Calculated properties

According to DSH, Zn$_{4}$CdTe$_{4}$S [I$\bar{4}$] has a theoretical band gap of 2.3 eV. According to LDA, MgRhZnGa [F-43m] has a formation energy of -0.3 eV/atom. According to r2SCAN+SOC, GaZn$_{2}$Y [Amm2] has a volume of 18 Å³/atom. According to HSE12s, ZrZn [Pnma] has a theoretical band gap of 0.0 eV. At the PET-OMat-S (machine-learned potential) level, InScN$_{2}$ [P4/nmm] shows a formation energy of -0.8 eV/atom. At the r2SCAN level, MoRu [Pm-3m] shows a mean Fermi velocity of 4.856 10⁵ m/s. At the GW (G0W0@PBE) level, cubic boron phosphide shows a theoretical smallest direct gap of 4.282 eV. In the lab, BP (F-43m) shows a smallest direct gap of 4.25 eV (film, photo- and electroreflectance). At the PET-MAD-S 1.6 (machine-learned potential) level, AuCaBa$_{2}$ [P4/mmm] shows a shear modulus (Hill average) of 12.36 GPa, a Young's modulus (Hill average) of 30.73 GPa, an elastic constant C11 of 42.93 GPa, an elastic constant C12 of 7.01 GPa, an elastic constant C13 of 11.93 GPa and an elastic constant C33 of 32.38 GPa. At the r2SCAN+D4 level, BSiPN$_{4}$ [R3] (under biaxial strain of +4.5% in the (10$\bar{1}$0) plane, other dimensions fixed) shows a static dielectric constant of 7. At the r2SCAN level, SnZnTeO$_{6}$ [P312] shows a static dielectric constant of 14. At the TASK level, Sr$_{2}$Ba$_{2}$AsSbI$_{2}$ [P2/m] (remark: doubtful) shows a hole mass (harmonic mean over directions) of 0.959 m_e. At the PBEsol level, PtCs$_{2}$Cl$_{2}$Br$_{2}$ [Pmm2] (ε$_{biax}$ = -2% in the (001) plane) shows a volume of 37 Å³/atom. At the LDA level, C$_{2}$GeSi [P3m1] shows a volume of 12 Å³/atom. According to r2SCAN+SOC, Ga$_{2}$AuLa [R$\bar{3}$m] has a formation energy of -0.7 eV/atom. According to PBEsol, W$_{3}$Ta$_{2}$Zr [P2/m] has a longitudinal speed of sound in a polycrystal of 4.379 km/s, a transverse speed of sound in a polycrystal of 1.966 km/s and an elastic Debye temperature of 257.0 K. At the r2SCAN level, NiAs-type chromium monotelluride [P6$_{3}$/mmc] shows a density of states within about 0.2 eV of the Fermi level of 0.366 states/eV per atom, a mean Fermi velocity of 4.162 10⁵ m/s, a spin polarisation near the Fermi level of 99.84 % and a largest spin moment on one atom of 3.995 μB. In the lab, it shows an ordered moment of 2.45 μB (NiAs type, for Cr). At the PBEsol level, InLaAl$_{2}$Si [I4mm] shows a density of states within about 0.2 eV of the Fermi level of 0.438 states/eV per atom, a shear modulus (Hill average) of 17.14 GPa, a Young's modulus (Hill average) of 47.68 GPa, an elastic constant C11 of 82.81 GPa, an elastic constant C12 of 70.51 GPa and an elastic constant C13 of 61.72 GPa. At the r2SCAN level, NbNaS$_{2}$ [P$\bar{6}$m2] shows a density of 4.174 g/cm³, a mean distance to the nearest neighbour of 2.583 Å, a lattice constant a of 3.405 Å, a lattice constant c of 7.133 Å and a mean distance from the Na site to its 14 nearest neighbours of 3.174 Å. At the CAM-B3LYP level, CsHF [C2/m] (uniaxially strained by +1.5% along [100]) shows a theoretical band gap of 10.3 eV. According to PBEsol on HSE06 bands + SOC, InGaAl2N4 [R-3m] (+1% biaxial strain in the (0001) plane) has an electron mobility at 300 K (mean over directions) of 452.1 cm²/(V s), an electron mobility at 300 K (in the strained plane, on average) of 430.2 cm²/(V s), an electron mobility at 300 K (normal to the strained plane) of 495.7 cm²/(V s), a hole mobility at 300 K (mean over directions) of 50.38 cm²/(V s), a hole mobility at 300 K (in the strained plane, on average) of 34.20 cm²/(V s) and a hole mobility at 300 K (normal to the strained plane) of 82.72 cm²/(V s). At the Stillinger-Weber (force field) level, Hg$_{3}$STe$_{2}$ [Imm2] shows a lowest optical phonon at the zone centre (negative if imaginary) of 46.94 cm⁻¹. At the r2SCAN level, ZnMgO$_{2}$ [P4/mmm] (at p = 15 GPa) shows a volume of 9 Å³/atom. According to HSE06, SrCaF$_{2}$ [R$\bar{3}$m] has an elastic constant C13 of 26.19 GPa, an elastic constant C33 of 68.10 GPa, an elastic constant C44 of 21.10 GPa, a Poisson's ratio (Hill average) of 0.335, a longitudinal speed of sound in a polycrystal of 4.473 km/s and a transverse speed of sound in a polycrystal of 2.227 km/s. According to evGW0@r2SCAN, In$_{3}$Hg$_{2}$Na$_{3}$Te$_{8}$ [P$\bar{4}$] has a theoretical band gap of 1.5 eV. According to r2SCAN, Zn$_{2}$Ca$_{2}$SiGe [P$\bar{6}$m2] (remark: without LO-TO splitting) has a highest zone-center phonon of 316 cm-1. According to r2SCAN, LiSi2P3 [Imm2] has a lowest optical phonon at the zone centre (negative if imaginary) of 103.5 cm⁻¹. According to TASK, ScKFr$_{2}$Br$_{2}$Cl$_{4}$ [I4/mmm] (remark: doubtful) has an electron effective mass of 4.23 m_e. According to LDA, AgRu2 [P63/mmc] has a density of states within about 0.2 eV of the Fermi level of 1.095 states/eV per atom. According to PET-OMat-S (machine-learned potential), ZnMg$_{2}$STe$_{2}$ [Imm2] has a shear modulus (Hill average) of 16.30 GPa, a Young's modulus (Hill average) of 43.26 GPa, a Poisson's ratio (Hill average) of 0.327, a longitudinal speed of sound in a polycrystal of 4.061 km/s, a transverse speed of sound in a polycrystal of 2.061 km/s and an elastic Debye temperature of 224.0 K. At the PBEsol level, In$_{2}$CaS$_{3}$O [Cm] shows a lowest optical phonon at the zone centre (negative if imaginary) of 76.90 cm⁻¹, a mean electronic relative permittivity of 5.952 and a long-wavelength refractive index (mean over directions) of 2.440. According to HSE06, strontium metatantalate [P$\bar{3}$1m] has a theoretical band gap of 6.0 eV. As measured, SrTa2O6 (orthorhombic, Pnma) has a band gap of 4.4 eV. According to optB88-vdW, Sn$_{3}$HfO$_{8}$ [P$\bar{4}$m2] (uniaxially strained by -0.5% along [001]) has an energy relative to the unstrained cell of 0.091 meV/atom and a uniaxial stress, positive in tension of -0.477 GPa.